Ca2ZnNAs in P21/m; r²SCAN; harmonic average of the effective mass of holes over crystal directions 0.246 m_0
Li₂GeO₃ (lithium metagermanate) in Cmc2₁; WC (remark: doubtful: it includes the strain energy of another functional's geometry); formation energy from the elements -1.97 eV/atom
CsSnCl₂Br in Cm; GGA-PBEsol; shear sound speed (polycrystalline) 1.158 km s⁻¹; θD from elastic constants 117.4 K
ZnS (zinc sulfide) in P6₃mc, at 10 GPa; r2SCAN0; atomic volume 17.7 A^3/atom; vs measured: ZnS (16-layer polytype, P63mc) at ambient pressure: volume 19.78 Å³/atom (diffraction)
In2Se5S in P1, +2% uniaxial strain along [001], other dimensions held; DD-r2SCANH; calculated E_gap 1.62 eV
W4Cr in I4/m; GGA-PBEsol; atomic volume 14.9 A^3/atom
SrMgSn₂Al in I4̄m2; GGA-PBEsol (remark: without LO-TO splitting); highest phonon wavenumber at q = 0 (without LO–TO splitting) 241 1/cm
AgCd2GaSe4 in I-42m; r²SCAN; incompressibility 55 GPa
NbRu₅ in P6̄2m; r²SCAN; density of states N(E) averaged over approximately EF ± 0.2 eV 0.979 states/eV per atom
ZnCd₂SeTe₂ in P3m1; GGA-PBEsol; formation energy from the elements -0.39 eV/atom
Ti₃Pt₃Ge₂C in I4̄m2; r²SCAN (remark: doubtful); average high-frequency dielectric constant 18.84; polarization-averaged long-wavelength refractive index 4.340
ordered Mg₀.₅Cd₀.₂₅Zn₀.₂₅Te in R3m; GGA-PBEsol (remark: without LO-TO splitting); highest phonon wavenumber at q = 0 (without LO–TO splitting) 258 1/cm
RbClF₂ in C2/m; PET-MAD-S 1.6+D3(BJ) (machine-learned potential); formation energy from the elements -1.86 eV/atom
BaBiAsB₂O₇ in R3; GGA-PBEsol; calculated E_gap 3.11 eV
PbNb₂O₆ (lead metaniobate) in C2/m; GGA-PBEsol (remark: without LO-TO splitting); highest phonon wavenumber at q = 0 (without LO–TO splitting) 817 1/cm
CsCO₃ in R3̄c; HISS; incompressibility 12 GPa
GaAl₃BAs₅ in R3m, -2.25% biaxial strain in the (0001) plane; PET-OMat-S (machine-learned potential); elastic strain energy 11.02 meV per atom; mean in-plane normal stress in the tension-positive convention -3.709 GPa
GeSi5 in I-4m2, -1.6% uniaxial strain along [001]; GGA-PBEsol; elastic strain energy 1.883 meV per atom; axial stress under uniaxial loading (tensile positive) -1.819 GPa
B8 magnesium oxide; GGA-PBEsol; atomic volume 9.5 A^3/atom; vs measured: MgO (Fm-3m): volume 9.28 Å³/atom (77 K, diffraction)
SbP₃O₄F₄ in P1; rVV10; incompressibility 17 GPa
PbSnSSe in P2/m, -1% uniaxial strain along [100]; r2SCAN+rVV10; calculated E_gap 0.00 eV
Hf₂Mn₃Fe in R3̄m, +2% uniaxial strain along [0001], other dimensions held; HSE; net spin moment 1.83 μ_B/atom
In2AlAs3 in C2221; rSCAN; calculated E_gap 0.82 eV
Cu₂O (cuprous oxide) in Pn3̄m, -3% uniaxial strain along [110]; rev-vdW-DF2; calculated direct gap Eg,dir 0.560 eV; vs measured: unstrained Cu2O (cubic, Pn-3m): band gap 2.17 eV (298 K)